DFT results

PBE+D3(BJ) run on wurtzite GaSb (P63mc) (remark: without LO-TO splitting) finished: highest optical phonon frequency at Γ = 225 1/cm; vs measured: GaSb (zinc blende, F-43m): highest zone-centre phonon = 225.6 cm⁻¹ (Raman scattering)
PBEsol run on YSn₃ (Fm3̄m, No. 225), P = 1 GPa (remark: without LO-TO splitting) finished: highest optical phonon frequency at Γ = 112 1/cm
PET-OMat-S (machine-learned potential) run on Li₂Cu₂MoS₄ (I4̄2m, No. 121) (remark: without LO-TO splitting) finished: highest optical phonon frequency at Γ = 480 1/cm
PET-OMAD-S (machine-learned potential) run on white tin (Sn) (remark: without LO-TO splitting) finished: highest optical phonon frequency at Γ = 130 1/cm; vs measured: highest zone-centre phonon = 126.6 cm⁻¹ (β-Sn, Γ5 mode, zero-pressure value of fit to pressure data, Raman spectroscopy)
PBE run on ordered Zr₀.₅Ti₀.₅O₂ (I4̄m2, No. 119), under biaxial strain of +2% in the (001) plane (remark: without LO-TO splitting) finished: highest optical phonon frequency at Γ = 593 1/cm; vs measured: unstrained Zr0.5Ti0.5O2 (alloy, Pbcn): highest zone-centre phonon = 799 cm⁻¹ (Raman spectroscopy)
PBE run on Cd₂MgSSe₂ (I4̄m2, No. 119) (remark: without LO-TO splitting) finished: highest optical phonon frequency at Γ = 296 1/cm
PBE run on ordered TiTa₀.₅Nb₀.₅Ru₂ (Pmmm, No. 47) (remark: without LO-TO splitting) finished: highest optical phonon frequency at Γ = 287 1/cm
r2SCAN+D3(BJ) run on Sb2S3 (C2/m), -3% biaxial strain in the (001) plane (remark: without LO-TO splitting) finished: highest optical phonon frequency at Γ = 350 1/cm
SevenNet-l3i5 (machine-learned potential) run on Pb₂HfRuO₆ (C2/m, No. 12) (remark: without LO-TO splitting) finished: highest optical phonon frequency at Γ = 787 1/cm
PBEsol+D3(BJ) run on ordered In₀.₅Ga₀.₅As₀.₅Sb₀.₅ (Pmm2, No. 25) (remark: without LO-TO splitting) finished: highest optical phonon frequency at Γ = 235 1/cm
PET-OMAD-S (machine-learned potential) run on ZnGeCl₆, free-standing 2D crystal, lattice fixed to that of ZnGeBr₆ (remark: without LO-TO splitting) finished: highest optical phonon frequency at Γ = 315 1/cm
MACE-MPA-0 (machine-learned potential) run on TmSc (P6̄m2, No. 187) (remark: without LO-TO splitting) finished: highest optical phonon frequency at Γ = 149 1/cm
PET-MAD-S 1.6 (machine-learned potential) run on In₇N₄P₃ (R3m, No. 160) (remark: without LO-TO splitting) finished: highest optical phonon frequency at Γ = 564 1/cm
MACE-MPA-0 (machine-learned potential) run on BeMg₃O₄ (Cm, No. 8) (remark: without LO-TO splitting) finished: highest optical phonon frequency at Γ = 678 1/cm
PBEsol run on MoTe2, sheet, +4.8% uniaxial strain along a shortest lattice vector, other dimensions held (remark: without LO-TO splitting) finished: highest optical phonon frequency at Γ = 292 1/cm
PBEsol run on SnO2 (P42/nmc) (remark: without LO-TO splitting) finished: highest optical phonon frequency at Γ = 703 1/cm; vs measured: SnO2 (rutile, P42/mnm): highest zone-centre phonon = 776 cm⁻¹ (B2g Raman)
PBEsol run on ScInAl₂O₆ (R3, No. 146), under biaxial strain of +1% in the (112̄0) plane (remark: without LO-TO splitting) finished: highest optical phonon frequency at Γ = 672 1/cm
PBE run on ordered Sn₀.₅Ge₀.₅O₂ (Cmmm, No. 65), -0.8% axial strain in the [100] direction (remark: without LO-TO splitting) finished: highest optical phonon frequency at Γ = 751 1/cm
r2SCAN+D4 run on ordered KBr₀.₇₅Cl₀.₂₅ (Im3̄m, No. 229) (remark: without LO-TO splitting) finished: highest optical phonon frequency at Γ = 132 1/cm
PBE run on CaAl2Si2 (P-3m1) (remark: without LO-TO splitting) finished: highest optical phonon frequency at Γ = 373 1/cm
PBE+D3(BJ) run on TiS₂ (P3̄m1, No. 164) (remark: without LO-TO splitting) finished: highest optical phonon frequency at Γ = 383 1/cm
PBEsol run on AlNbO₄ (Pbcn, No. 60), under biaxial strain of -2.4% in the (001) plane (remark: without LO-TO splitting) finished: highest optical phonon frequency at Γ = 870 1/cm
PBE run on Cs₂FBr (R3̄m, No. 166), lattice fixed to that of Cs₂FCl (remark: without LO-TO splitting) finished: highest optical phonon frequency at Γ = 150 1/cm
MACE-MPA-0 (machine-learned potential) run on Ag₅AsS₄ (Cmc2₁, No. 36) (remark: without LO-TO splitting) finished: highest optical phonon frequency at Γ = 346 1/cm